Simulation summary

At the LDA level, VRu₂Si (P4/mmm) shows a compression modulus of 294 GPa. At the GGA-PBEsol level, Cu₂AuIn₂ (P3m1) shows a compression modulus of 106 GPa. At the GGA-PBEsol level, Cd₂AsAt (I4̄2d) shows a compression modulus of 34 GPa. At the MACE-MPA-0 (machine-learned potential) level, AgAlSiSe4 (I-4) shows a compression modulus of 32 GPa. At the r²SCAN level, Ti4Ni3PtGe4 (P-43m) shows a compression modulus of 160 GPa. At the PET-OMat-S (machine-learned potential) level, Ag2ZrP2 (P-3m1) shows a compression modulus of 101 GPa. According to HSEsol, V₂MoFe (Fm3̄m) has a compression modulus of 267 GPa. According to r²SCAN, RbCsAu4P2 (I-4m2) has a compression modulus of 34 GPa. At the SevenNet-l3i5 (machine-learned potential) level, K2SnTeO6 (R3) shows a compression modulus of 60 GPa. According to rev-vdW-DF2, TiSnSe₄ (P3̄m1) has a compression modulus of 35 GPa. According to r²SCAN, WN (Pnma) has a compression modulus of 370 GPa. Experiment gives WN (P-6m2) a bulk modulus of 383 GPa. At the GGA-PBEsol level, BaCaCdAs₂ (Cmc2₁) shows a compression modulus of 46 GPa. According to GGA-PBEsol, Mg₂AuGaSe₄ (I4̄2m) has a compression modulus of 56 GPa. At the SevenNet-0 (machine-learned potential) level, In5NAs3Sb (R3m) shows a compression modulus of 47 GPa. According to PET-MAD-S 1.6 (machine-learned potential), Au10ZnAg (C2/m) has a compression modulus of 113 GPa. According to HSE, ZrAuIn₂ (P4/mmm) has a compression modulus of 106 GPa. According to PET-MAD-S 1.6 (machine-learned potential), HfVWSi₆ (Fmm2) has a compression modulus of 158 GPa. At the GGA-PBEsol level, InAlB₂Sb₄ (Pmm2) shows a compression modulus of 67 GPa. At the PET-MAD-S 1.6 (machine-learned potential) level, Ga₂AlP₂Sb (P3m1) shows a compression modulus of 67 GPa. At the GGA-PBEsol level, Y₂InCu₃O₆ (C2/m) shows a compression modulus of 128 GPa. According to PET-OMAD-S (machine-learned potential), Fe₃GaN (Pm3̄m) has a compression modulus of 249 GPa. According to GGA-PBEsol, W₄Nb₃ (R3m) has a compression modulus of 260 GPa. At the GGA-PBEsol level, Rb₂Na₂HgAs₂ (R3̄m) shows a compression modulus of 16 GPa. At the GGA-PBEsol level, Rh₂Ni₂Mg₃In (Fmmm) shows a compression modulus of 128 GPa. At the GGA-PBEsol level, Ba2SrCaBi2Br2 (R3m) shows a compression modulus of 28 GPa. At the PET-MAD-S 1.6 (machine-learned potential) level, HfNbN₂ (P6₃/mmc) shows a compression modulus of 250 GPa. According to HISS, LaScS₂ (P4/mmm) has a compression modulus of 94 GPa. At the PET-OMat-S (machine-learned potential) level, LaAuGa (Imm2) shows a compression modulus of 70 GPa. According to PET-OMAD-S (machine-learned potential), SrIn₄Bi₂ (C2/m) has a compression modulus of 35 GPa. According to r²SCAN, Sr4HfGe3O12 (P-1) has a compression modulus of 183 GPa. According to GGA-PBEsol, CdHg₂Zn₂Se₅ (R3m) has a compression modulus of 55 GPa. According to GGA-PBEsol, Li3Lu2ScS6 (P-31m) has a compression modulus of 53 GPa.